Simulation summary

crystal  symmetry  system  functional  remark  volume per atom [Å³ per atom]  measured
C2Hf3N3Zr2  Cm  +1.5% biaxial strain in the (100) plane  PET-OMAD-S (machine-learned potential)  -  12  -
BrCu-IV  -  +1.5% biaxial strain in the (001) plane  PBE+D3(BJ)  doubtful: the cell may not be fully relaxed  21  unstrained BrCu (F-43m): volume = 23.03 Å³/atom (diffraction)
BaO  P4/nmm  -  rev-vdW-DF2  doubtful: two programs disagree under rev-vdW-DF2  20  -
Bi2Te  P-3m1  +0.75% biaxial strain in the (0001) plane  PBE+D3  -  34  -
TiP2S6  Fdd2  -  PBE  -  28  volume = 24.13 Å³/atom (diffraction)
AuCd2CuPb2  F222  -1.5% uniaxial strain along [001]  PBE  -  23  -
Al6P3As2Sb  P3m1  -  GFN1-xTB (tight binding)  -  22  -
CuFe5Se6  P-3m1  -1% uniaxial strain along [11-20]  SevenNet-l3i5 (machine-learned potential)  -  16  -
Co2RuSi6  P-3m1  -  PET-OMat-S (machine-learned potential)  -  14  -
LaLiP2Pb  Pmmm  -1.5% biaxial strain in the (001) plane  PET-OMat-S (machine-learned potential)  -  22  -
HfW  P4/mmm  -  PBEsol  -  18  -
α-Ga2O3  R-3c  +1% biaxial strain in the (0001) plane  PET-OMat-S (machine-learned potential)  -  10  unstrained Ga2O3 (C2/m): volume = 10.44 Å³/atom (273 K, diffraction)
CoNiPt6Si8  Cm  +2% biaxial strain in the (001) plane  PBEsol  -  14  -
TiV2MoN4  P3m1  P3m1 order with 4% unlike pairs  SevenNet-l3i5 (machine-learned potential)  -  10  -
Ni3In2Sb2  C2/m  +1.5% biaxial strain in the (001) plane  PET-OMat-S (machine-learned potential)  -  19  -
cubic GeTe  Fm-3m  -  PBEsol  -  27  volume = 27.27 Å³/atom (diffraction)
ordered TiSi0.625Ge0.375  Pm  +1% biaxial strain in the (001) plane  MACE-MPA-0 (machine-learned potential)  -  15  -
Al2CuNi  P4/mmm  +4.5% biaxial strain in the (001) plane  PBEsol  -  13  -
cubic BH4K  F-43m  +2% uniaxial strain along [110]  SevenNet-l3i5 (machine-learned potential)  -  13  unstrained BH4K (P42/nmc): volume = 12.01 Å³/atom (diffraction)
WMoO6  P4/nmm  +1% biaxial strain in the (110) plane  PET-MAD-S 1.6 (machine-learned potential)  -  14  -
GeSb2Se4  I-4m2  -  r²SCAN  -  26  -
MgZnO2  R-3m  R-3m order with 25% unlike pairs  rigid-ion Morse (force field)  -  9  -
MgN2Si  R3m  +3% biaxial strain in the (0001) plane  rSCAN  -  11  -
SrPbTi2O6  P4mm  -  r²SCAN  -  12  -
AlTaO4  I-4m2  -  MACE-MPA-0 (machine-learned potential)  -  12  AlTaO4 (C2/m): volume = 11.73 Å³/atom (diffraction)
Mo2N  R-3m  -  r2SCAN+rVV10  -  12  Mo2N (I41/amd): volume = 11.76 Å³/atom (diffraction)
h-BN  P63/mmc  -0.75% uniaxial strain along [1-100]  rVV10  -  9  unstrained BN (P63/mmc): volume = 9.04 Å³/atom (diffraction)
GePbSi14  P-4m2  -  r²SCAN  -  21  -
N3NbTi2  I4/mmm  +1.2% biaxial strain in the (001) plane  PET-MAD-S 1.6 (machine-learned potential)  -  10  -
FeO2Zn  C2/m  -  PBEsol  not the ground state  10  -
Ag2InSb  I4/mmm  at 4 GPa  r²SCAN  -  21  -
C  Fd-3m  +3% biaxial strain in the (110) plane  r²SCAN  -  6  unstrained C (Fd-3m): volume = 5.67 Å³/atom (293 K, diffraction)